DFT results

## HfPo (space group Fm-3m, No. 225)
PET-MAD-S 1.6 (machine-learned potential) results
mean atomic volume: 27.2 Å3/atom
observed: HfPo (P63/mmc): volume 23.95 Å³/atom (diffraction)

## Sr3IrN3 (space group P63/m, No. 176)
r2SCAN+D3(BJ) results
mean atomic volume: 19.1 Å3/atom

## Bi3SbSe8 (space group P1, No. 1)
PET-MAD-S 1.6+D3(BJ) (machine-learned potential) results
mean atomic volume: 29.0 Å3/atom

## NiIr2Si2 (space group C2/m)
BEEF-vdW results
mean atomic volume: 13.8 Å3/atom

## Ir4Co (space group I4/m)
r2SCAN results
mean atomic volume: 13.7 Å3/atom

## Pd6AgBi (space group P4/mmm, No. 123)
HSE06 results
mean atomic volume: 16.3 Å3/atom

## Ti4VAl (space group Amm2)
r2SCAN results
mean atomic volume: 16.2 Å3/atom

## Zr3CoSi2 (space group Pnma, No. 62)
PBEsol results
mean atomic volume: 17.3 Å3/atom